DFT results

Formula & Space group & Case & Functional & Remark & Result & observed \\
\hline
GaAlBSb$_3$ & Cm & - & DFT-r2SCAN & - & cell volume per atom 25 Å^3/atom & - \\
SrPt2Cd4 & P42/mnm & Ni substituting for Pt, 1 in 8 & DFT-r2SCAN & - & substitutional energy 1.5 eV & - \\
copper antimony disulphide (CuSbS$_2$) & C2/c & (110) surface, 4.9-Å-thick slab & DFT-r2SCAN & - & ionization potential (IP) 5.0 eV & CuSbS2 (Pnma): ionisation energy 4.98 eV (thermally treated, after in vacuo surface cleaning, residual Na and oxide, XPS) \\
A15 triniobium germanide & Pm-3n & lithium replacing germanium (Li$_{Ge}$), on 1 of 8 sublattice sites & AM05 & - & DOS within ~0.4 eV of E$_F$ 1.136 states/eV per atom & - \\
Hf$_3$Mn$_2$Pd(110) surface & P4/mmm & 4.5-Å-thick slab & HSEsol & - & total magnetic moment per atom 0.8 Bohr magnetons per atom & - \\
Mg$_6$SeS$_2$Te$_3$ & P31m & - & DFT-r2SCAN & - & m$_e$* 0.25 m0 & - \\
Zr$_3$Cr$_2$N$_5$ & C2/m & neutral vacancy on the chromium sublattice (V$_{Cr}$), 30-atom supercell & r²SCAN+rVV10 & - & DOS within ~0.4 eV of E$_F$ 0.252 states/eV per atom; spin polarisation in the vicinity of the Fermi level -3.69 %; net spin magnetic moment per cell 11.46 Bohr magnetons; largest single-site spin moment (m$_{max}$) 2.429 Bohr magnetons & - \\
NiAs-type aluminum monophosphide(11-20) surface & P6$_3$/mmc & 5.4-Å-thick slab & DFT-r2SCAN & - & DOS within ~0.4 eV of E$_F$ 0.304 states/eV per atom & - \\
Ta$_3$Zn$_2$N & P4$_1$32 & phosphorus replacing nitrogen (P$_{N}$), on 1 of 4 sublattice sites & DFT-PBEsol & - & substitutional energy 2.7 eV & - \\
LiSrBi(100) surface & P4/nmm & 7.2-Å-thick slab & PBEsol+D3 & doubtful: it includes the strain energy of another functional's geometry & surface energy γ 0.9 J m⁻² & - \\
Heusler TiPd$_2$Al(110) surface & - & 6.6-Å-thick slab & r²SCAN+SOC & doubtful & DOS within ~0.2 eV of E$_F$ 0.550 states/eV per atom & - \\
VW2GeSi5 & Fmm2 & (010) surface, 20.4 Å film & DFT-r2SCAN & - & DOS within ~0.2 eV of E$_F$ 0.411 states/eV per atom & - \\
Co$_3$In$_2$O$_8$ & C2/m & - & HISS & - & total magnetic moment per atom 0.1 Bohr magnetons per atom & - \\
La2ZnPtO6 & P21/c & (010) surface, 5.7 Å film & HISS & - & computed minimum vertical band gap 1.449 eV & - \\
PdPb2 & I4/mcm & - & DFT-r2SCAN & - & cell volume per atom 24 Å^3/atom & volume 22.95 Å³/atom (diffraction) \\
Ni$_2$CuAl & I4/mmm & - & DFT (LDA) & - & DOS within ~0.2 eV of E$_F$ 0.312 states/eV per atom; mean Fermi velocity ⟨v$_F$⟩ 7.023 10⁵ m/s & - \\
CaFeCoC2 & I-4m2 & (100) surface, 8.5 Å film & DFT-PBEsol & - & surface energy γ 2.3 J m⁻² & - \\
Bi2S3O12 & C2/c & Se substituting for S (site 1 of 2), 1 in 6 & r²SCAN+D3(BJ)-ATM & - & substitutional energy 3.5 eV & - \\
MgAl2O4 & I41/amd & W substituting for Mg, 1 in 4 & mTASK & - & net spin magnetic moment per cell 4 Bohr magnetons; largest single-site spin moment (m$_{max}$) 2.973 Bohr magnetons & - \\
aluminum trichloride & R-3 & neutral chlorine-site vacancy (VCl), cell size N_atoms = 32 & r²SCAN+D3(BJ) & - & net spin magnetic moment per cell 1 Bohr magnetons; largest single-site spin moment (m$_{max}$) 0.117 Bohr magnetons & - \\
HfTa$_2$Nb$_2$C$_5$ & R-3m & - & DFT-r2SCAN & - & DOS within ~0.4 eV of E$_F$ 0.280 states/eV per atom & - \\
La$_2$Ni & C2/m & - & DFT-PBEsol & - & lattice parameter a 11.91 angstrom; b-axis lattice constant 3.755 angstrom; unit cell dimension c 8.733 angstrom; mass per unit volume 7.197 g/cm^3; mean nearest-neighbour (NN) spacing 2.724 angstrom; angle between the a and c axes of the conventional cell 127.3 degrees & - \\
Ta$_4$Ga$_2$C(100) surface & Pbam & 10.8-Å-thick slab & DFT-r2SCAN & - & surface energy γ 2.7 J m⁻² & - \\
Pb3Zr2SnO9 & Cm & - & LAK & doubtful & reciprocal of the direction-averaged inverse hole effective mass 1.026 m0 & - \\
Ni$_2$Au$_3$CuSn$_6$(11-20) surface & P-31m & 7.2-Å-thick slab & DFT-HSE06 & doubtful: it includes the strain energy of another functional's geometry & surface energy γ 0.9 J m⁻² & - \\
ScNb$_2$O$_6$(001) surface & P2$_1$/c & 8.5-Å-thick slab & DFT-r2SCAN & - & DOS within ~0.2 eV of E$_F$ 0.171 states/eV per atom & - \\
FeCo2Pt5Ni2 & P4/mmm & (110) surface, 3.8 Å film & DFT-r2SCAN & - & computed energy band gap 0.0 eV & - \\
ThP$_2$S$_6$(101) surface & P4$_2$/m & 11.3-Å-thick slab & r²SCAN+SOC & - & computed energy band gap 2.4 eV & - \\
thortveitite-type indium pyrosilicate & - & arsenic replacing oxygen (As$_{O}$) (site 3 of 3), on 1 of 28 sublattice sites & DFT-HSE06 & - & computed maximum bandgap in the neighbourhood of the Fermi energy 1.973 eV; computed energy gap between occupied and unoccupied states 1.973 eV; net spin magnetic moment per cell 1 Bohr magnetons; largest single-site spin moment (m$_{max}$) 0.380 Bohr magnetons & - \\
MnPt3Ni8 & P2/m & neutral Ni-on-Pt antisite (next to 12 Ni), 24-atom cell & DFT-HSE06 & - & DOS within ~0.4 eV of E$_F$ 0.300 states/eV per atom; spin polarisation in the vicinity of the Fermi level -36.83 %; net spin magnetic moment per cell 25.95 Bohr magnetons; largest single-site spin moment (m$_{max}$) 4.095 Bohr magnetons & - \\
distrontium stannate (Sr$_2$SnO$_4$) & P4$_2$/ncm & gold replacing tin (Au$_{Sn}$), on 1 of 4 sublattice sites & DFT-r2SCAN & - & substitutional energy 6.3 eV & - \\
CaTa4O11 & P6322 & S substituting for O (site 3 of 3), 1 in 22 & DFT-PBEsol & - & computed maximum bandgap in the neighbourhood of the Fermi energy 2.475 eV; computed energy gap between occupied and unoccupied states 2.475 eV & undoped CaTa4O11 (P6322): band gap 4.5 eV (optical transmission) \\